DFT results

Ga4Sb3As (P-43m), interstitial Mg | the study of a defect (r2SCAN+rVV10, against HSE06's band edges) | formation energy of the defect with the Fermi level at mid-gap, under growth conditions that favour it 1.35 eV | formation energy of the interstitial with the Fermi level at midgap, referenced to the pure element 0.64 eV
NbSi (Cmcm) | r2SCAN | formation energy per atom -0.61 eV atom⁻¹
Ba5Ir4NaO18 (P1) | HSE06 | calculated bandgap 1.01 eV
Ba2O3Zr (Immm) | r2SCAN+rVV10 | magnetic moment 0.00 μ_B/atom
Sr2SnS4 (Ama2) | r2SCAN+rVV10 | cell volume per atom 26.7 Å^3/atom; vs expt.: volume 26.61 Å³/atom (diffraction)
wurtz-stannite CdCu2Se4Si, neutral Va(Cu) defect, Cu-rich conditions | r2SCAN | ΔEf 0.11 eV
Ca7O32SnZn24(1-10) (P1) | r2SCAN | surface energy σ 0.66 J/m²
N2OSr3Zn (P4/mmm) | HSE06 | formation energy per atom -1.15 eV atom⁻¹
Al3VZr2 (R-3m) | r2SCAN | largest site-resolved magnetic moment 2.08 μ_B | spontaneous magnetization 0.00 T | magnitude of the spin polarisation of the Fermi-level density of states 0.00 % | energy gain of the FM state over the most stable alternative spin configuration -347 meV per magnetic atom
Cu2GeSeS2 (Cc) | r2SCAN | bulk modulus B 77 GPa
Ba2(O2)F2 (C2/m) | r2SCAN | ρ_calc 5.29 g/cm^3 | energy relative to competing phases 18 meV/atom | crystal binding energy relative to isolated atoms 5.04 eV atom⁻¹
NbRe2Ti(110) (Fm-3m) | r2SCAN | r2SCAN E_ads(NH3, molecular) -1.00 eV
BaCd2O3 (Pmmn) | r2SCAN | formation energy per atom -1.77 eV atom⁻¹
IrO6Y2 (P2_12_12_1) | r2SCAN, with faces that a learned potential relaxed and DFT didn't | formation energy of a 5 nm nanoparticle from MLIP-relaxed slabs (no DFT relaxation) -2.372 eV atom⁻¹
AgCd2AlTe4 (I-42m) | r2SCAN+rVV10, averaged at 300 K | avg. mh* 0.70 m0
AgGa3Mg2 (Pmm2) | r2SCAN | shear modulus of elasticity 19 GPa | elastic modulus (E) 52 GPa
BeO4Zn3 (I-42m), neutral Va(Zn) defect, Zn-rich conditions | r2SCAN | ΔEf 5.90 eV
3R-NbSe2 (R3m) | rev-vdW-DF2 | ρ_calc 6.36 g/cm^3 | energy relative to competing phases 5 meV/atom | density of states at the Fermi level 0.96 per eV per atom; vs expt.: NbSe2 (hexagonal, P63/mmc): density 6.3 g/cm³ (298 K)
MgSe2Zn (Pmn2_1) | G0W0@r2SCAN | calculated smallest vertical QP gap minus fundamental QP gap (G₀W₀ without e–h interaction) 0.00 eV
mullite-type Bi2Fe4O9 | r2SCAN+rVV10 | bulk modulus B 92 GPa; vs expt.: bulk modulus 74 GPa (X-ray diffraction in a diamond anvil cell)
BCuHg2Se4 (I-42m) | r2SCAN+rVV10 | formation energy per atom -0.16 eV atom⁻¹
KCuThS3 (Cmcm) | HSE06 | calculated bandgap 3.07 eV; vs expt.: optical gap 2.95 eV (at an unstated temperature, by optical spectroscopy)
Ruddlesden–Popper antiperovskite Br3Li7O2, neutral Va(Li) defect | r2SCAN | vacancy-induced Δμ_tot 1 μ_B
BaLiSb (Pnma) | r2SCAN | calculated bandgap 0.90 eV
spinel zinc iron oxide(100) | RPBE | H2O adsorption energy using the revised PBE functional of Hammer, Hansen and Nørskov -0.55 eV | NH3 adsorption energy using the revised PBE functional of Hammer, Hansen and Nørskov -0.63 eV | RPBE adsorption energy difference (H2O minus NH3) 0.08 eV
F48Na8Ni8PbTl7 (P3) | r2SCAN | cell volume per atom 13.7 Å^3/atom
LaGeSe3 (P21/c) | r2SCAN | bulk modulus B 43 GPa
AsNaNiO4 (R-3) | PBEsol | largest site-resolved magnetic moment 1.52 μ_B | spontaneous magnetization 0.00 T | energy gain of the FM state over the most stable alternative spin configuration -21 meV per magnetic atom
Ag2MgS4Sn (P-42m) | r2SCAN | bulk modulus B 57 GPa
Co7Ni3 (Amm2), Cl(i) defect | r2SCAN (remark: with the framework broken) | single-atom chlorine binding energy in the host -4.62 eV
BiCaRh (Pnma) | r2SCAN+rVV10 (remark: another defect is cheaper) | formation energy of the most stable exchange antisite pair 2.11 eV
HgAu2GeTe2Se2 (C2) | HSE06+D3 | cell volume per atom 26.2 Å^3/atom